First-principles data

Formula; Space group; Case; Method; Remark; Result; experiment
Ca2PtN2; I4/mmm, no. 139; -; r²SCAN+rVV10; -; volume 15.9 Å^3/atom; -
Zr4N2SbS; P-6m2; -; r²SCAN+SOC; -; calculated electronic band gap 0.00 eV; -
Bi4Se2S; R-3m, no. 166; at 4.5 GPa; BEEF-vdW; -; volume 28.6 Å^3/atom; -
ZnN6; P2_1/c, no. 14; +0.5% biaxial strain in the (100) plane; r²SCAN+D3(BJ); -; "unit-cell edge length a 3.436 Å; b-axis length 16.19 Å; c-axis lattice parameter 7.346 Å; crystal density 2.615 g/cm3; mean nearest-neighbor separation 1.278 Å; shortest bond length from Zn to its first coordination sphere 1.976 Å"; ZnN6 (P21/c): a = 3.459, b = 16.261 Å (experimental cell quoted from ICSD 430428, on the paper's own axes)
rock-salt titanium(IV) carbide; -; +0.75% uniaxial strain along [001]; r2SCAN meta-GGA; -; "(ρλ)_c 23.27 10⁻¹⁶ Ω m²; strain energy 0.780 meV/atom; σ (uniaxial, tension positive) 3.329 GPa"; -
BaPtO3; P63mc; -; SevenNet-0+D3(BJ) (machine-learned potential); -; volume 15.6 Å^3/atom; -
LaRu2Ge2; I4/mmm, no. 139; -; SCAN+rVV10; -; density of states within about 0.2 eV of the Fermi energy 0.399 states/eV per atom; -
SbGeSi6; R3, no. 146; -; r2SCAN meta-GGA; -; bulk resistivity at room temperature 68.7 micro-ohm cm; -
LiCdSeI; R3m, no. 160; on the lattice of LiHgSeI; HSE06 hybrid DFT; -; calculated minimum direct energy gap 2.283 eV; -
Pb3SnSe4; R-3m, no. 166; -2% biaxial strain in the (0001) plane; CHGNet 0.3.0 (machine-learned potential); -; lowest Γ-point phonon frequency excluding acoustic modes (imaginary reported as negative) 17.59 cm-1; -
Mg2Ti4CN; P-3m1; -; mBEEF; -; density of states within about 0.2 eV of the Fermi energy 0.608 states/eV per atom; -
Ta2W3Mo2; R-3m, no. 166; -; PET-MAD-S 1.6 (machine-learned potential); -; B0 200 GPa; -
Ta3Al2; P4/mbm, no. 127; -; PET-MAD-S 1.6 (machine-learned potential); -; B0 170 GPa; -
K2SnWO6; Fm-3m, no. 225; -; DFT (PBEsol); without LO-TO splitting; highest-frequency Γ mode without LO–TO splitting 887 cm-1; -
SrGa2B2N; I4/mmm, no. 139; at 5 GPa; PET-OMat-S (machine-learned potential); -; volume 13.3 Å^3/atom; -
Na2InGaH4; Amm2, no. 38; -; DFT (PBEsol); without LO-TO splitting; highest-frequency Γ mode without LO–TO splitting 1616 cm-1; -
BaHfV2O8; P-3m1, no. 164; -1% biaxial strain in the (10-10) plane; r2SCAN meta-GGA; without LO-TO splitting; highest-frequency Γ mode without LO–TO splitting 993 cm-1; -
ordered Hg0.75Mg0.25S; P-43m, no. 215; -; r2SCAN meta-GGA; -; formation energy per atom -0.58 eV per atom; -
CsAgC2; P42/mmc; -; r2SCAN meta-GGA; -; static relative permittivity 5.8; -
ZrSi2-type hafnium digermanide; -; +0.75% biaxial strain in the (001) plane; PET-MAD-S 1.6 (machine-learned potential); -; "strain energy 1.079 meV/atom; mean in-plane stress σ∥ (positive = tensile) 1.309 GPa"; -
CrNiO3; R-3; -; DFT (PBEsol); -; formation energy per atom -1.47 eV per atom; -
MoGaSb; I4mm, no. 107; -; AM05; -; formation energy per atom -0.07 eV per atom; -
CsCdHgGaSe4; C2; -; DFT-LDA; doubtful: it includes the strain energy of another functional's geometry; excess enthalpy over a mechanical mixture of I222 CsHg2GaSe4 and I222 CsCd2GaSe4 11.64 meV/atom; -
Ti3MoIr2; Cmmm, no. 65; +1% biaxial strain in the (001) plane; HSE06 hybrid DFT; -; calculated electronic band gap 0.00 eV; -
calcium scandium oxide; Fd-3m, no. 227; -; HSE06 hybrid DFT; -; calculated electronic band gap 5.57 eV; -
TiGe2C3; P6_3mc, no. 186; -; PET-MAD-S 1.6+D3(BJ) (machine-learned potential); -; "C44 65.97 GPa; polycrystalline Poisson's ratio ν (Hill average) 0.243; longitudinal wave speed cL in a polycrystal 7.519 km s⁻¹; aggregate shear-wave velocity VS 4.380 km s⁻¹; Debye temperature from elastic constants 627.1 K"; -
HfIrGe; P-6m2, no. 187; -; optB88-vdW; -; volume 16.9 Å^3/atom; -
AgFeI4; I-4; -; HSE06 hybrid DFT; not the ground state; calculated electronic band gap 1.83 eV; -
KRbAuBr3Cl; Pm, no. 6; -; HSE06 hybrid DFT; -; "density of states within about 0.4 eV of the Fermi energy 0.308 states/eV per atom; Hill-averaged shear modulus GH 5.75 GPa; polycrystalline Young's modulus (Hill) 14.60 GPa; maximum zone-centre vibrational frequency of the computational cell 235.6 cm-1; excess enthalpy over a mechanical mixture of Amm2 Rb2AuBr3Cl and Amm2 K2AuBr3Cl 0.349 meV/atom; polycrystalline Poisson's ratio ν (Hill average) 0.270"; -
CsRbH4N2; Pm, no. 6; -1.5% biaxial strain in the (001) plane; DD-r²SCANH; -; calculated minimum direct energy gap 5.231 eV; -
magnesium metastannate; Amm2, no. 38; -; B3LYP; -; calculated electronic band gap 3.40 eV; MgSnO3 (phase not stated): optical gap = 3.38 eV (film, direct allowed, spray-deposited from 1:1 Mg:Sn solution, annealed at 500 C, Tauc plot)
D019 Fe3Sn; P63/mmc; -; PBEsol+DMFT; -; "max. long-lived d moment (PM state) 1.890 μ_B; largest instantaneous d-shell moment m_inst 2.382 μ_B; m*/m_band 5.126"; -